Crystal	Space group	System	Theory	Result	experiment
Al4Ni2CoTi	P4/mmm	-	DFT-PBEsol	DOS near E_F (about ±0.2 eV) 0.539 states/eV per atom	-
Fe3Cr	Pmmn	-	vdW-DF-cx	DOS near E_F (about ±0.2 eV) 1.296 states/eV per atom	-
C18H10Cl2P2O4	P21/c	-	r²SCAN+D3(BJ)	DOS near E_F (about ±0.4 eV) 0.073 states/eV per atom	-
C5H5NSe3	P-1	-	r²SCAN+D3(BJ)	bulk modulus B 11 GPa	-
Pt3Pd2Co4Fe	Pmm2	-	DFT-PBEsol	DOS near E_F (about ±0.2 eV) 1.079 states/eV per atom; DOS spin polarization near E_F -66.35 %; maximum spin magnetic moment on a single atom 2.909 Bohr magnetons	-
Co5Zr	Cmmm	-	DFT-PBEsol	VRH Poisson's ratio 0.305; aggregate compressional wave velocity V_P 5.967 km/s; v_t (polycrystal) 3.158 km/s; Debye temperature from elastic wave velocities 460.9 K	-
zinc metavanadate	C2	-	DFT-PBEsol	E_f -2.19 eV per atom	-
ordered BaCuP0.5As0.5	P-6m2	-3% biaxial strain parallel to (10-10)	DFT-r2SCAN	volume 23.2 Å³ per atom	-
Na2CsCl3	P-3m1	-	DFT (LDA)	Debye temperature from elastic wave velocities 231.4 K	-
GaScGe	Cmcm	-	DFT-r2SCAN	volume 18.1 Å³ per atom	-
B5PAs3Sb	R3m	(0001) in-plane biaxial strain of +1%, no out-of-plane cell relaxation	GFN1-xTB (tight binding)	calculated direct band gap 1.211 eV	-
C10H6F6N2O2	P-1	-	r²SCAN+D4	volume 9.8 Å³ per atom	volume 10.64 Å³/atom (294 K, diffraction)
niobium dioxide	I41/amd	-	DFT (LDA)	volume 11.7 Å³ per atom	NbO2 (I41/a): volume 11.71 Å³/atom (diffraction)
ZrO2	Pca21	-1.5% biaxial strain in the (010) plane	rigid-ion Morse (force field)	strain energy per atom 8.895 meV/atom; average in-plane stress (tensile positive) -8.485 GPa	-
KNaBeGeCl6	R3	+2% biaxial strain in the (0001) plane, other dimensions held	DFT-HSE06	mean nearest-neighbor separation 2.326 angstrom; shortest Na–X distance (X in the first shell) 2.916 angstrom; largest Na–ligand distance in the first coordination shell 3.004 angstrom	-
CdSnAsP	C2	-	DFT-PBEsol	volume 26.5 Å³ per atom	-